First-principles data

1. RuCu in P4mm: PET-OMat-S (machine-learned potential) volume 13.0 Å³/atom
2. trigonal InLiP in P-3m1: B1WC volume 20.4 Å³/atom
3. orthorhombic VLuO4 in Cmcm: r2SCAN+D3(BJ)-ATM volume 14.1 Å³/atom; vs measured: VLuO4 (I41/amd): volume = 12.80 Å³/atom (298 K, diffraction)
4. CdY2Ag in P4/mmm, +2.4% biaxial strain in the (001) plane: MACE-MPA-0 (machine-learned potential) volume 25.9 Å³/atom
5. BaPb2O3 in Imma: PBEsol volume 22.7 Å³/atom
6. trigonal NbTa5S6 in P-31m: PBEsol volume 15.0 Å³/atom
7. tetragonal CuLiFrPo2 in I-4m2: PBEsol volume 31.1 Å³/atom
8. orthorhombic AlCuPt2 in Cmmm: PET-MAD-S 1.6 (machine-learned potential) volume 13.8 Å³/atom
9. rhombohedral CdIr2Ba in R-3m: r2SCAN volume 26.0 Å³/atom
10. trigonal BeS in P-3m1: optB86b-vdW volume 15.7 Å³/atom
11. monoclinic ordered CaIn1.5Ga0.5Te4 in Pm, +3.6% biaxial strain in the (010) plane: HSE06 volume 35.8 Å³/atom
12. cubic AgTeF6 in Fm-3m: r2SCAN volume 19.9 Å³/atom